CdPbCs2Br6 in P4/mmm | PBE | mass per unit volume: 4.512 g/cc | average nearest-neighbor distance ⟨dNN⟩: 3.085 Å | a: 8.171 Å | lattice parameter c: 5.870 Å | average distance from Br to its 2 nearest neighbors: 2.904 Å
CuCoMn2Sb2 in R3m | PBEsol | density of electronic states g(E) within roughly 0.4 eV on either side of the Fermi level: 0.351 states/eV per atom | spin polarization near EF: 60.38 % | largest on-site spin moment: 3.718 μ_B
CdHgZn2S4 in Cm | HSE06@PBE | calculated bandgap energy: 1.92 eV
In3Ga3SbAs5 in Cm | r2SCAN | mean atomic volume: 26.6 A^3/atom
alpha-zirconium monosilicide in Pnma, (010) face, 9.5 Å thick | PET-OMat-S (machine-learned potential) | surface energy σ: 1.77 J/m^2
IrRu in R-3m, (11-20) face, 5.4 Å thick | PBE | work function φ: 4.77 eV
AlGaIn2P4 in Pm | GW (G0W0 from PBE) | calculated bandgap energy: 1.72 eV [experimental value: Al0.25Ga0.25In0.5P (alloy, F-43m): band gap = 2.25 eV (disordered alloy, at direct-indirect crossover composition)]
GaInN2 in R3m, Sn_In center, 1 in every 7 substituted | r2SCAN (remark: doubtful: it includes the strain energy of another functional's geometry) | substitutional energy: 0.75 eV
Zn4S3Se in Cm, (010) face, 3.8 Å thick | PBE0@PBE | calculated direct band gap: 4.909 eV
Ti2HfN3 in P-3m1, (10-10) face, 5.3 Å thick | PBEsol | surface energy σ: 3.01 J/m^2
GaYN2 in P3m1 | PBEsol | mean atomic volume: 14.6 A^3/atom
rock-salt YSb in Fm-3m, (001) surface, 18.3 Å film | PBE (remark: doubtful: it includes the strain energy of another functional's geometry) | surface energy σ: 0.51 J/m^2
tetragonal silicon disulfide | PBE | heat of formation: -0.63 eV atom⁻¹ [experimental value: SiS2 (Ibam): formation enthalpy = -250.6 kJ/mol (298 K)]
K2NaSb in P63mc | r2SCAN | direction-averaged hole mass mh (harmonic mean): 1.086 m_0
rock-salt silver chloride in Fm-3m, (001) face, 10.9 Å thick | PBEsol | E_vac − E_CBM: 4.50 eV [experimental value: AgCl (Fm-3m): electron affinity = 3 eV]
wurtzite boron phosphide in P6_3mc | PBE+D4 | mean atomic volume: 11.4 A^3/atom [experimental value: BP (F-43m): volume = 11.77 Å³/atom (diffraction)]
In2SeS in Cm, sheet, 1 layer | PBE0@PBE | calculated direct band gap: 3.222 eV
Ba2PdO3 in Immm, (100) surface, 5.8 Å film | PBE | density of electronic states g(E) within roughly 0.2 eV on either side of the Fermi level: 0.522 states/eV per atom
WSTe in R3m, sheet, 2 layers | PBE0@PBE (remark: doubtful) | E_vac − E_CBM: 2.49 eV
GeSi3 in P3m1, P_Ge center, doped at 1 in 9, biaxially strained by -1.5% in the (0001) plane | GFN1-xTB (tight binding) | calculated width of the largest electronic gap close to EF: 0.312 eV | calculated energy gap between occupied and unoccupied states: 0.000 eV
anatase hafnium oxide, O_i[0] center, in the hafnium-rich limit, using a cell of 30 atoms | PBEsol | E_f: 6.16 eV
cubic aluminum nitride in F-43m, (110) face, 13.9 Å thick | HSE06@PBE | calculated bandgap energy: 4.00 eV [experimental value: bulk AlN (zincblende, F-43m): band gap = 5.34 eV]
MoHfO5 in Cm, (010) face, 3.8 Å thick | HSE06@PBE | E_vac − E_CBM: 3.67 eV
B11 CuTi, (110) face, 4.4 Å thick | LDA | density of electronic states g(E) within roughly 0.2 eV on either side of the Fermi level: 1.238 states/eV per atom